As measured, BaMoO4 (I41/a) has an optical gap of 4.43 eV (at an unstated temperature, by optical absorption, on a single crystal). According to r²SCAN+SOC, BaMoO4 (I41/a) (on the lattice of PbMoO4) has a calculated band gap of 4.46 eV.

According to GW (G₀W₀@r²SCAN), InAl3N4 (indium aluminum nitride) (#156) (under 16 GPa pressure) has a calculated band gap of 3.07 eV.